- ErCl3 (C2/m): rev-vdW-DF2 formation enthalpy -2.5 eV atom⁻¹; vs experiment: formation enthalpy = -229.1 kcal/mol, or -2.484 eV/atom (298 K)
- δ-Er2S3 (P21/m): BEEF-vdW formation enthalpy -2.1 eV atom⁻¹
- Au: r²SCAN B0 154 GPa; vs experiment: bulk modulus = 167 GPa
- BaNd2Ti3O10 (P21/m): r²SCANh (remark: it relaxed far from the starting structure) atomic volume 13 A^3/atom; vs experiment: volume = 12.99 Å³/atom (diffraction)